1. rock-salt AgCl(001) surface in Fm-3m, #225, 13.6 Å film: DFT (PBEsol) computed direct band gap 2.296 eV; vs lab value: bulk AgCl (Fm-3m): smallest direct gap = 5.15 eV
2. MgLiP(10-10) surface in P-62m, #189, 5.7 Å film: LAK computed direct band gap 0.792 eV
3. TlGaSeTe in R3m, #160, 2D sheet, 1 layer: rev-vdW-DF2 computed direct band gap 1.203 eV
4. B4 MgO(11-20) surface, 5.0 Å film: HSE06 hybrid DFT computed direct band gap 4.196 eV; vs lab value: bulk MgO (NaCl type, Fm-3m): band gap = 8.0 eV
5. InAlO3(11-20) surface in R3c, #161, 10.4 Å film: HSE06 hybrid DFT computed direct band gap 3.206 eV
6. InGaSeTe in P3m1, #156, 2D sheet, 2 layers: HSE06@PBE computed direct band gap 1.743 eV
7. HfZrS4 in I-4m2, #119: r2SCAN meta-GGA computed direct band gap 1.274 eV
8. Ge4S3Se5 in C2: PBE0@PBE computed direct band gap 3.492 eV
9. GaAlNP(11-20) surface in R3m, #160, 8.6 Å film: DFT-LDA computed direct band gap 0.362 eV
10. MgSn3O4 in I4mm, #107, 2D sheet, 2 layers: vdW-DF-C09 computed direct band gap 2.059 eV
11. α-cristobalite SiO2(001) surface, 7.0 Å film: HSE06@PBE computed direct band gap 5.550 eV; vs lab value: bulk SiO2 (P42/mnm): optical gap = 8.75 eV (single crystal, 290 K, optical absorption threshold)
12. Pb2MgSeTe2 in I4mm, #107: DFT (PBEsol) computed direct band gap 0.893 eV
13. AlSb in F-43m: r2SCAN meta-GGA computed direct band gap 2.003 eV; vs lab value: smallest direct gap = 2.3 eV (zincblende, 0 K, at zone centre)
14. K2Te in Fm-3m: DFT (PBEsol) computed direct band gap 2.136 eV
15. HfPtS4 in C2/m, #12, 2D sheet, 2 layers: r²SCAN+D3(BJ) computed direct band gap 1.413 eV
16. NaYS2(11-20) surface in R-3m, #166, 4.0 Å film: DFT (PBE) computed direct band gap 3.126 eV
17. GeSi5(100) surface in Imm2, #44, 7.8 Å film, hydrogen-capped: HSEsol computed direct band gap 1.840 eV
18. Ba2LaTaO6 in C2/m: HSE06@PBE computed direct band gap 5.612 eV
19. cubic diamond (C), (110) face, 6.3 Å film, hydrogen-capped: r²SCAN+rVV10 computed direct band gap 2.644 eV; vs lab value: bulk C (diamond, Fd-3m): smallest direct gap = 7.3 eV
20. alpha-cristobalite-like CO2: r²SCAN+D3(BJ) computed direct band gap 7.702 eV
21. MoSeTe in P63mc, #186, 2D sheet, 2 layers: HSE06@PBE computed direct band gap 1.338 eV
22. WMoO6 in Amm2, #38: rev-vdW-DF2 computed direct band gap 0.933 eV
23. NaMoO2 in R-3m, (11-20) surface, 5.6 Å film: DFT (PBEsol) (remark: doubtful: the gap is so narrow that the bands may be crossed or inverted) computed direct band gap 0.105 eV
24. YBi2SbS6 in Cm, sheet, 1 layer: vdW-DF-cx computed direct band gap 1.579 eV